Simulation summary

* Ca2ScSbO6 [C2/m, no. 12]: DFT-r2SCAN volume 12 Å³/atom
* C2H4Cl2 [Pnma, no. 62]: r2SCAN+rVV10 volume 12 Å³/atom [experiment: volume = 13.24 Å³/atom (100 K, diffraction)]
* FrKAt2 [R-3m, no. 166]: r2SCAN+rVV10 volume 54 Å³/atom
* LaMn2Si3 [Cmcm, no. 63]: DFT-r2SCAN volume 16 Å³/atom
* NiThI [C2/m, no. 12]: r2SCAN+rVV10 volume 29 Å³/atom
* KTl2F8 [C2/m, no. 12]: DFT-r2SCAN volume 14 Å³/atom
* Hf2ZrNiPd3As4 [Pm, no. 6]: DFT-r2SCAN volume 18 Å³/atom
* LaTaIr [P4/nmm, no. 129]: DFT-r2SCAN volume 24 Å³/atom
* La2CdB10O19 [C2]: DFT-r2SCAN volume 10 Å³/atom
* Ca2PdSn2 [P4/mbm, no. 127]: DFT-r2SCAN volume 25 Å³/atom
* C8H14MgN4O8 [P21/c, no. 14]: r2SCAN+rVV10 volume 9 Å³/atom
* Tl2HgBr4 [C2/m, no. 12]: r2SCAN+rVV10 volume 32 Å³/atom
* AlBO3 [Pnma, no. 62]: DFT-r2SCAN volume 8 Å³/atom [experiment: AlBO3 (R-3c): volume = 7.91 Å³/atom (diffraction)]
* Sc3Ni6Ga2 [Im-3m, no. 229]: DFT-r2SCAN volume 14 Å³/atom
* Pd3Pt2Cu4 [C2/m, no. 12]: DFT-r2SCAN volume 14 Å³/atom
* Rb3NaAg2Bi2 [Pm, no. 6]: r2SCAN+rVV10 volume 36 Å³/atom
* Co2NiZn8 [Immm, no. 71]: DFT-r2SCAN volume 13 Å³/atom
* DyRh2B2C [I4/mmm, no. 139]: DFT-r2SCAN volume 12 Å³/atom
* LaRuGeSi [P21/m]: DFT-r2SCAN volume 20 Å³/atom
* Y2Pd6Ge [P-3m1, no. 164]: DFT-r2SCAN volume 18 Å³/atom
* Ba2HfTe2S2 [I4/mmm, no. 139]: r2SCAN+rVV10 volume 31 Å³/atom
* PbLu2Br2 [R-3m, no. 166]: r2SCAN+rVV10 volume 30 Å³/atom
* Fe4Co [I4/mmm, no. 139]: DFT-r2SCAN volume 12 Å³/atom
* Ti2Se3 [P21/m]: DFT-r2SCAN volume 21 Å³/atom
* YAuSi2 [P21/m]: DFT-r2SCAN volume 19 Å³/atom
* ZrIn [I41/amd, no. 141]: DFT-r2SCAN volume 22 Å³/atom
* Cs2ReO3Cl3 [Pnma, no. 62]: r2SCAN+rVV10 volume 25 Å³/atom
* Zr2Cr3Fe [Amm2, no. 38]: DFT-r2SCAN volume 16 Å³/atom
* Ca5Sn3 [I4/mcm, no. 140]: DFT-r2SCAN volume 32 Å³/atom
* CaCuPuS3 [Cmcm, no. 63]: DFT-r2SCAN volume 21 Å³/atom
* BaBiMgF7 [P21/c]: DFT-r2SCAN volume 15 Å³/atom
* SrPb2Br6·5H2O [C2/c]: DFT-r2SCAN volume 17 Å³/atom